DFT results

Q: What does r2SCAN with the coupling to phonons give for Sr3In2Ge (Cmcm)?
A: The Sommerfeld coefficient γ (r2SCAN, SOC-corrected where applicable) is 7.53 mJ/(mol K²).

Q: What does HSE06 give for chalcopyrite CuAlS2 (I-42d)?
A: The κ_ph(300 K) along a from HSE06 Boltzmann transport calculations is 5.99 W/(m·K), the κ_L along b at 300 K (BTE, HSE06) is 5.99 W/(m·K), the κ_L,c (300 K, BTE, HSE06) is 6.12 W/(m·K), the Λ_50 at 300 K (phonon BTE, HSE06) is 196.5 nm, the isotropic average of κ_l at 300 K in the absence of isotopic disorder (HSE06 Boltzmann transport calculation) is 6.06 W/(m·K) and the proportion of heat-carrying phonon scattering due to 4-phonon interactions at 300 K (Peierls-Boltzmann equation, HSE06 hybrid functional) is 15.2 %.

Q: What does r2SCAN give for V2Mn3Al (P-3m1)?
A: The ω_p,mid/ω_p,max (principal values) is 1, the planar-surface α_s is 48 %, the daylight transmittance at a film thickness of 10 nm is 20 %, the LSPR quality factor −ε′/ε″ (λ = 633 nm) is 0.00, the R at 633 nm is 50 % and the absolute reflectance anisotropy between polarizations at 633 nm is 2 points.

Q: What does r2SCAN, from the Fermi surface give for Nb4CrSi3 (I4/mcm)?
A: The ⟨ω_p⟩ is 1.94 eV.

Task: estimate the perturbation theory (r2SCAN) result for GeSi2Se6 (No. 15).
Answer: AMSET input high-frequency relative permittivity 6.7

Task: estimate the r2SCAN result for Cd6FeO8 (I4/mmm).
Answer: volume 13.3 A^3/atom

Q: What does Boltzmann equation in r2SCAN give for LaCuSe2 (P21/c)?
A: The off-diagonal fraction κ_OD/κ_L at 300 K (BTE, r2SCAN) is 17.22 %, the highest-to-lowest directional ratio of lattice thermal conductivity κ_l at 300 K obtained by solving the BTE with r2SCAN force constants is 1.21, the lattice thermal conductivity along the least conductive direction at 300 K (BTE, r2SCAN) is 1.17 W/(m·K), the average phonon linewidth-to-frequency ratio at 300 K from the Boltzmann transport equation with r2SCAN is 5.75 % and the isotropic average of the lattice thermal conductivity at 300 K at the r2SCAN level is 1.3 W/(m·K).

Q: What does r2SCAN give for Rh2NbGa intermetallic (No. 225)?
A: The magnetic moment per atom is 0.28 μB per atom.

Task: estimate the HSE06 result for the copper aluminum telluride CuAlTe2 (No. 122).
Answer: computed bandgap 2.21 eV
In the lab, it shows a band gap of 2.18 eV (single crystal, 80 K, absorption edge from transmission and reflection).

Task: estimate the r2SCAN result for the (100) facet of nickel tin antimonide Ni4SnSb12 (No. 204) (NM calculation).
Answer: E_surf 0.41 J m⁻²

Task: estimate the Boltzmann equation in the hybrid HSE06 result for calcite-type InBO3.
Answer: κ_L,max/κ_L,min at 300 K (HSE06, BTE) 1.01, lattice contribution to the thermal conductivity at 300 K, minimized over direction (Boltzmann equation, HSE06 hybrid functional) 15.93 W/(m·K), mode-averaged phonon linewidth normalized by frequency at 300 K with the HSE06 hybrid functional 1.1 % and orientationally averaged κ_ph at T = 300 K from the BTE with HSE06 force constants 16.00 W/(m·K)

Task: estimate the r2SCAN, of the electrons alone, at long wavelengths result for NaYP4O12 (No. 15).
Answer: real part of the refractive index 1.625 and refractive index anisotropy (Δn) 0.022